Computed values

Compound	Symmetry	Case	lab value	Theory	Remark	Result
TaMnSe5	P21/m	no spin	-	r2SCAN+rVV10	-	N(E) within ~0.4 eV of EF 0.472 states/eV per atom; energy relative to the FM-initialized state 1354 meV per Mn atom
Pd2CuSn	Pmmm	at 4 GPa	-	optB86b-vdW	-	N(E) within ~0.4 eV of EF 0.460 states/eV per atom
Rh4AuMg3	I4_1/amd	at 5 GPa	-	mBEEF	-	N(E) within ~0.4 eV of EF 0.760 states/eV per atom
Pt3AgAu	Cm	Cm order	-	LDA	-	N(E) within ~0.4 eV of EF 0.908 states/eV per atom
Cu3AuAg2Zn8	Pm	at 5 GPa	-	PBEsol	doubtful: the cells may differ in a second way, such as a distortion that only some of them made, so their differences needn't come from the stated change	N(E) within ~0.4 eV of EF 0.269 states/eV per atom
TaW3Te8	P-6m2	-	-	vdW-DF-C09	doubtful	N(E) within ~0.4 eV of EF 0.259 states/eV per atom
NaV2S2O	P4/mmm	-	-	PBEsol	-	N(E) within ~0.4 eV of EF 0.338 states/eV per atom; ω_max(Γ) of the simulation cell 648.2 cm-1; maximum spin magnetic moment on a single atom 1.286 μB
Ti5Pt11	P4mm	on the lattice of Ti5Al11	-	r2SCAN	-	N(E) within ~0.4 eV of EF 0.624 states/eV per atom
Ni2GeS4	Fd-3m	+3% biaxial strain in the (001) plane, other dimensions held	-	HSE06	-	N(E) within ~0.4 eV of EF 0.537 states/eV per atom; total energy per atom referenced to zero strain 10.74 meV atom⁻¹; average in-plane stress (tensile positive) 3.037 GPa
Ni6FeIr	P-3m1	-	-	PBEsol	-	N(E) within ~0.4 eV of EF 1.255 states/eV per atom; spin polarization around the Fermi energy -38.33 %; maximum spin magnetic moment on a single atom 2.914 μB
Cr4SiN3	P63/mmc	on the lattice of Cr4AlN3	-	r2SCAN	-	N(E) within ~0.4 eV of EF 0.428 states/eV per atom; spin polarization around the Fermi energy 24.64 %; maximum spin magnetic moment on a single atom 2.867 μB
1T-VTe2	P-3m1	spins alternating (10-11) planes	-	MS-PBEl	-	N(E) within ~0.4 eV of EF 0.576 states/eV per atom; maximum spin magnetic moment on a single atom 1.446 μB
Sr2LaMn2O7	I4mm	spins ferromagnetic	Sr2LaMn2O7 (bilayer Ruddlesden-Popper, tetragonal, type-A AFM, I4/mmm): ordered moment 2.63 μB (for Mn, 20 K, single crystal neutron diffraction)	SOGGA11	-	N(E) within ~0.4 eV of EF 0.167 states/eV per atom; spin polarization around the Fermi energy 24.40 %; maximum spin magnetic moment on a single atom 3.104 μB
HfZrW2C2N2	C2/m	-	-	r2SCAN+D3(BJ)	-	N(E) within ~0.4 eV of EF 0.400 states/eV per atom
C10Br22	P-1	-	-	r2SCAN+D3(BJ)	-	N(E) within ~0.4 eV of EF 0.160 states/eV per atom
Fe3Si4	C2/m	spins ferromagnetic	-	PBEsol	-	N(E) within ~0.4 eV of EF 0.874 states/eV per atom; spin polarization around the Fermi energy -3.48 %; maximum spin magnetic moment on a single atom 0.364 μB
InSb4Te7	P-3m1	-	-	PBEsol	-	N(E) within ~0.4 eV of EF 0.260 states/eV per atom
FeCr2S4	Fd-3m	+0.5% uniaxial strain along [001]	unstrained FeCr2S4 (Fd-3m): ordered moment 3.69 μB (for Fe, 4 K, neutron powder diffraction)	PBEsol	-	N(E) within ~0.4 eV of EF 0.518 states/eV per atom; spin polarization around the Fermi energy 78.65 %; maximum spin magnetic moment on a single atom 2.813 μB; total energy per atom referenced to zero strain 0.117 meV atom⁻¹; uniaxial stress (tension positive) 0.506 GPa
Au8Ag2InGa	P2/m	-	-	SOGGA11	-	N(E) within ~0.4 eV of EF 0.294 states/eV per atom
TaSn2Pt2Te10	C2/m	-	-	r2SCAN+D3(BJ)	-	N(E) within ~0.4 eV of EF 0.446 states/eV per atom
W2V2STe7	P3m1	+2% biaxial strain in the (0001) plane	-	HSE06	-	N(E) within ~0.4 eV of EF 0.108 states/eV per atom; spin polarization around the Fermi energy 34.75 %; maximum spin magnetic moment on a single atom 1.492 μB